Computed values

Calculations on cubic Ga4Sb3P (P-43m, cubic) (-4.5% uniaxial strain along [111], other dimensions held) with r²SCAN (remark: without LO-TO splitting) yield a maximum zone-center phonon frequency (no LO-TO splitting) of 343 cm^-1.

With BEEF-vdW, we obtain for orthorhombic FrNiH (Cmcm, orthorhombic) (on the lattice of FrPdH) (remark: without LO-TO splitting) a maximum zone-center phonon frequency (no LO-TO splitting) of 1596 cm^-1.

Calculations on tetragonal MoZn2Al (P4/mmm, tetragonal) (+3% shear strain between [100] and [001]) with GGA-PBEsol (remark: without LO-TO splitting) yield a maximum zone-center phonon frequency (no LO-TO splitting) of 341 cm^-1.

Calculations on α-Ti (P63/mmc, hexagonal) (-1% uniaxial strain along [11-20]) with LDA (remark: without LO-TO splitting) yield a maximum zone-center phonon frequency (no LO-TO splitting) of 208 cm^-1.

With rVV10, we obtain for PdSe2Br2Cl4 (P-1) (at 4 GPa) (remark: without LO-TO splitting) a maximum zone-center phonon frequency (no LO-TO splitting) of 361 cm^-1.

With SevenNet-l3i5 (machine-learned potential), we obtain for orthorhombic TaNbAsP (Pmm2, orthorhombic) (-3% biaxial strain in the (001) plane, other dimensions held) (remark: without LO-TO splitting) a maximum zone-center phonon frequency (no LO-TO splitting) of 369 cm^-1.

With r²SCAN, we obtain for Cs2SiGeH6 (Pm) (remark: without LO-TO splitting) a maximum zone-center phonon frequency (no LO-TO splitting) of 1953 cm^-1.

With r²SCAN, we obtain for rhombohedral GaAl4Sb3As2 (R3m, rhombohedral) (remark: without LO-TO splitting) a maximum zone-center phonon frequency (no LO-TO splitting) of 367 cm^-1.

With PET-OMAD-S (machine-learned potential), we obtain for monoclinic K2CdBr2Cl2 (C2/m, monoclinic) (-0.75% biaxial strain in the (001) plane) (remark: without LO-TO splitting) a maximum zone-center phonon frequency (no LO-TO splitting) of 225 cm^-1.

Calculations on cubic K6OTe2 (Fm-3m, cubic) with N12 (remark: without LO-TO splitting) yield a maximum zone-center phonon frequency (no LO-TO splitting) of 326 cm^-1.

Calculations on beta-Sn (I41/amd) with HSE (remark: without LO-TO splitting) yield a maximum zone-center phonon frequency (no LO-TO splitting) of 127 cm^-1. Measurements on it find a highest zone-centre phonon of 125.1 cm⁻¹ (beta-Sn, body-centred tetragonal, 300 K, Raman scattering).

Calculations on pyrite-type SiN2 (+2% uniaxial strain along [111], other dimensions held) with GGA-PBEsol (remark: without LO-TO splitting) yield a maximum zone-center phonon frequency (no LO-TO splitting) of 1008 cm^-1.

Calculations on trigonal Hg6S2Se3Te (P3m1, trigonal) with GGA-PBEsol (remark: without LO-TO splitting) yield a maximum zone-center phonon frequency (no LO-TO splitting) of 256 cm^-1.

With GGA-PBEsol, we obtain for tetragonal Ni2AuGa (P4/mmm, tetragonal) (+2.4% biaxial strain in the (001) plane) (remark: without LO-TO splitting) a maximum zone-center phonon frequency (no LO-TO splitting) of 237 cm^-1.

With HISS, we obtain for NiAs-type TiSe (P63/mmc) (remark: doubtful: the run may have ended in a false, metastable or unconverged electronic or spin state; without LO-TO splitting) a maximum zone-center phonon frequency (no LO-TO splitting) of 292 cm^-1.

With GGA-PBEsol, we obtain for tetragonal BaBe2Sb2 (I4/mmm, tetragonal) (remark: without LO-TO splitting) a maximum zone-center phonon frequency (no LO-TO splitting) of 450 cm^-1.

With PET-OMAD-S (machine-learned potential), we obtain for trigonal Si2GeSn (P3m1, trigonal) (remark: without LO-TO splitting) a maximum zone-center phonon frequency (no LO-TO splitting) of 437 cm^-1.

With GFN1-xTB (tight binding), we obtain for rhombohedral In4GaP4Sb (R3m, rhombohedral) (remark: without LO-TO splitting) a maximum zone-center phonon frequency (no LO-TO splitting) of 359 cm^-1.

Calculations on trigonal Sn5Si7 (P3m1, trigonal) with GGA-PBEsol (remark: without LO-TO splitting) yield a maximum zone-center phonon frequency (no LO-TO splitting) of 448 cm^-1.

With GGA-PBEsol, we obtain for cubic LuNi4Au (F-43m, cubic) (remark: without LO-TO splitting) a maximum zone-center phonon frequency (no LO-TO splitting) of 340 cm^-1.

With GGA-PBEsol, we obtain for orthorhombic MgMn3STe3 (Amm2, orthorhombic) (remark: not the ground state; without LO-TO splitting) a maximum zone-center phonon frequency (no LO-TO splitting) of 273 cm^-1.

Calculations on monoclinic AsO2 (C2/c, monoclinic) with r²SCAN (remark: without LO-TO splitting) yield a maximum zone-center phonon frequency (no LO-TO splitting) of 819 cm^-1.

Calculations on rhombohedral NaMoCl6 (R-3, rhombohedral) with r²SCAN (remark: without LO-TO splitting) yield a maximum zone-center phonon frequency (no LO-TO splitting) of 361 cm^-1.

Calculations on tetragonal VTiSi (I4/mmm, tetragonal) with GGA-PBEsol (remark: without LO-TO splitting) yield a maximum zone-center phonon frequency (no LO-TO splitting) of 422 cm^-1.

Calculations on trigonal Ni2AgSn2 (P3m1, trigonal) with PET-OMat-S (machine-learned potential) (remark: without LO-TO splitting) yield a maximum zone-center phonon frequency (no LO-TO splitting) of 230 cm^-1.

With Stillinger-Weber (force field), we obtain for trigonal Cd3ZnS2Te2 (P3m1, trigonal) (at 6 GPa) (remark: without LO-TO splitting) a maximum zone-center phonon frequency (no LO-TO splitting) of 438 cm^-1.

Calculations on Sc2Te3 (C2/c) (at 4 GPa) with GGA-PBEsol (remark: without LO-TO splitting) yield a maximum zone-center phonon frequency (no LO-TO splitting) of 267 cm^-1.

Calculations on Ni2B (I4/mcm) with HSE (remark: without LO-TO splitting) yield a maximum zone-center phonon frequency (no LO-TO splitting) of 459 cm^-1.

With r²SCAN, we obtain for orthorhombic Sc2HfO2 (Immm, orthorhombic) (on the lattice of Sc2HfN2) (remark: without LO-TO splitting) a maximum zone-center phonon frequency (no LO-TO splitting) of 430 cm^-1.

With r²SCAN, we obtain for hexagonal CuInBi (P63mc, hexagonal) (remark: without LO-TO splitting) a maximum zone-center phonon frequency (no LO-TO splitting) of 151 cm^-1.

Calculations on orthorhombic TaVPt6 (Cmmm, orthorhombic) (+2.4% biaxial strain in the (001) plane) with r²SCAN (remark: without LO-TO splitting) yield a maximum zone-center phonon frequency (no LO-TO splitting) of 191 cm^-1.

With HSE, we obtain for beta-MoB (Cmcm) (+1.6% biaxial strain in the (001) plane) (remark: without LO-TO splitting) a maximum zone-center phonon frequency (no LO-TO splitting) of 714 cm^-1.